First-principles data

Compound	Space group	Case	experimental value	Method	Calculated Eg^dir [eV]
MgZn₂O₃	I4̄m2	-	MgZn2O3 (alloy, P63mc): band gap = 3.99 eV (film, optical transmission)	GW (G0W0@PBE)	2.979
Mo₂VReS₈	Imm2	-2.4% biaxial strain in the (010) plane	-	r²SCAN+rVV10	1.482
Pb4H6Cl10Si4	P-1	-	-	r²SCAN+rVV10	2.488
LaYO3	P-6m2	+0.8% biaxial strain in the (0001) plane	-	MS2	2.366